K2GeF6 (space group P-3m1), (10-10) surface, 14.6 Å film | RPBE | ionization potential 6.95 eV
Al$_{2}$O$_{3}$, (0001) slab, thickness of about 11 Å, with substitution of the outermost Al by In | DFT-r2SCAN | ionization potential 4.69 eV
beta-Zn$_{2}$BaAs$_{2}$, (101) facet, 7.8 Å thick film | r2SCAN+D3(BJ) | ionization potential 4.65 eV
cotunnite-type CaH2 (space group Pnma), (100) surface, 11.8 Å film | r2SCAN+D4 | ionization potential 5.67 eV
α-GeSe (space group Pnma, no. 62), two-dimensional crystal, 2 ML | rev-vdW-DF2 | ionization potential 4.71 eV; vs experiment: GeSe (orthorhombic (GeS-type, Pnma)): ionisation energy = 5.47 eV (photoemission)
AlBN$_{2}$ (space group P3m1, no. 156), (11$\bar{2}$0) facet, 4.3 Å thick film | DFT-PBE | ionization potential 4.91 eV
CsRbAu2Se2, (010) film, about 11 Å thick (on the ordered crystal's own axes), with Ag for the outermost Rb | DFT-PBEsol | ionization potential 4.56 eV
In3Al2P5 (space group I-4m2), (100) surface, 6.1 Å film | DFT-PBE | ionization potential 5.27 eV